Calculated properties

thortveitite-type indium germanate, 2.5 GPa / PBE / V/N 13.2 Å3/atom [experiment: In2Ge2O7 (C2/m) at ambient pressure: volume = 12.73 Å³/atom (300 K, diffraction)]
Al2YLaO6 in R32, no. 155 / AM05 / conduction-band effective mass 1.28 m₀